Computed values

DFT-LDA run on sodium iron trifluoride (space group Cmcm, #63), -2% [010] uniaxial strain finished: atomic volume = 10.7 A^3/atom [expt.: unstrained NaFeF3 (Cmcm): volume 11.95 Å³/atom (300 K, diffraction)]
r²SCAN run on Hg5S3Se2 (space group Cm) finished: atomic volume = 27.5 A^3/atom
rev-vdW-DF2 run on InAl3P4 (space group P3m1) finished: atomic volume = 21.9 A^3/atom
PET-OMAD-S (machine-learned potential) run on Cu3AsS4 (space group I-42m, #121) finished: atomic volume = 17.8 A^3/atom [expt.: Cu3AsS4 (Pmn21): volume 18.37 Å³/atom (diffraction)]
PET-OMat-S (machine-learned potential) run on Mo2RhCo5 (space group Amm2) finished: atomic volume = 12.0 A^3/atom
GGA-PBEsol run on Pt3PdGe8 (space group Pm-3m, #221) finished: atomic volume = 18.0 A^3/atom
DFT-LDA run on CsBH2F2 (space group P1, #1) finished: atomic volume = 15.3 A^3/atom
PET-OMat-S (machine-learned potential) run on CuCo4Mo (space group I422, #97) finished: atomic volume = 12.5 A^3/atom
GGA-PBEsol run on PtCo4Fe (space group P6/mmm, #191) finished: atomic volume = 11.5 A^3/atom
GGA-PBEsol run on PtCo3 (space group P-6m2, #187) finished: atomic volume = 11.9 A^3/atom
optB88-vdW run on PdPtSi2 (space group P2_1/m, #11) finished: atomic volume = 15.5 A^3/atom
GGA-PBEsol run on Ru5W2 (space group R-3m, #166) finished: atomic volume = 14.1 A^3/atom